DFT results

Compound & Space group & Case & Functional & Theoretical min. direct gap [eV] & experiment \\
\hline
CsCdI$_2$Br & Pmmm & uniaxial strain ε = +1.2% along [010] & HSE06@PBE & 2.228 & - \\
K$_3$Sb & P6$_3$/mmc & ε$_{biax}$ = -1% in the (0001) plane & HSE06@PBE & 1.044 & K3Sb (hexagonal, P63/mmc): band gap 1.1 eV (n-type photocathode) \\
GaP & - & - & GW (G₀W₀@PBE) & 2.797 & smallest direct gap 2.78 eV (zincblende, 300 K, at zone centre) \\
LaAlO$_3$ & Imma & - & GW (G₀W₀@PBEsol) & 5.242 & LaAlO3 (perovskite, R-3c): band gap 5.6 eV \\
SnGeSb$_4$S$_8$ & - & freestanding sheet & DFT (PBEsol) & 0.674 & - \\
SiO2 & Fd-3m & -2% biaxial strain in the (110) plane & HSE06 hybrid DFT & 7.077 & unstrained SiO2 (P42/mnm): optical gap 8.75 eV (single crystal, 290 K, optical absorption threshold) \\
WSSe & - & sheet & HSE06@PBE & 2.247 & - \\
ordered InP$_{0.4}$As$_{0.6}$ & Imm2 & - & PBE0 & 1.254 & InP0.4As0.6 (alloy, F-43m): band gap 0.79 eV (film, 77 K, photoluminescence) \\
Y6ScAlN8 & P2/m & - & HSE06 hybrid DFT & 1.162 & - \\
InN & - & - & PBE0 & 1.415 & band gap 0.7 eV (wurtzite, 298 K, approximate) \\
LuTaO$_4$ & R-3m & - & PBE0@PBE & 5.629 & - \\
BaSr$_2$Ti$_3$O$_9$ & Cmmm & - & revPBE & 2.004 & - \\
CdTe & - & ε$_{biax}$ = +0.5% in the (110) plane & GW (G₀W₀@PBE) & 1.406 & unstrained CdTe (F-43m): band gap 1.5 eV (bulk) \\
MgAl2SiO6 & P-3m1 & -1.5% biaxial strain in the (0001) plane & r2SCAN0 & 4.856 & - \\
MgZn$_2$Se$_3$ & P3m1 & - & PBE0 & 3.173 & - \\
elpasolite (K$_2$NaAlF$_6$) & - & - & DFT (PBEsol) & 6.711 & - \\
Ba4PbZr5O15 & Cmmm & - & r2SCAN0 & 5.949 & - \\
matlockite (PbFCl) & - & P = 2 GPa & AM05 & 3.462 & PbFCl (P4/nmm) at ambient pressure: optical gap 4.59 eV (single crystal, transmission edge) \\
ZnSe & - & uniaxial strain ε = -2.4% along [110] & DFT (PBEsol) & 1.148 & unstrained ZnSe (sphalerite, F-43m): band gap 2.58 eV (at Γ) \\
B1 NaBr & - & uniaxially strained by +3% along [001], zero transverse strain & PBE0@PBE & 5.859 & unstrained NaBr (Fm-3m): band gap 7.1 eV \\
sulvanite-type Cu$_3$TaS$_4$ & P-43m & - & HSE06 hybrid DFT & 3.466 & - \\
Ge7Si3 & R3m & +1.5% uniaxial strain along [0001] & HSE06 hybrid DFT & 1.076 & - \\
Ge$_3$Hf$_3$N$_8$ & P-6 & +2% biaxial strain parallel to (0001), zero out-of-plane strain & HSE06 hybrid DFT & 2.768 & - \\
berlinite (AlPO4) & P3221 & -4.5% uniaxial strain along [11-20] & HSE06@PBE & 7.780 & - \\